First-principles data

| formula | symmetry | system | method | remark | result | measured |
|---|---|---|---|---|---|---|
| Ca2InBi5 | I4/mmm | - | PET-OMat-S (machine-learned potential) | - | elastic stiffness c44 13.05 GPa; Poisson's ratio (Hill) 0.414; speed of sound (longitudinal, polycrystalline) 2.404 km s⁻¹; isotropic aggregate VS 0.922 km s⁻¹; Debye temperature from elastic constants 99.41 K | - |
| NbOI2 | C2/m, #12 | - | rev-vdW-DF2 | - | cell volume per atom 27.0 A^3/atom | - |
| C16H12N2O8PtS4 | P-1 | at 6 GPa | HSE06+D3(BJ) | doubtful: the cell isn't fully relaxed | cell volume per atom 9.2 A^3/atom | C16H12N2O8PtS4 (P-1) at ambient pressure: volume 11.49 Å³/atom (173 K, diffraction) |
| Sc4SiSe3 | Cmmm | - | DFT (r2SCAN) | - | formation energy from the elements -1.64 eV atom⁻¹ | - |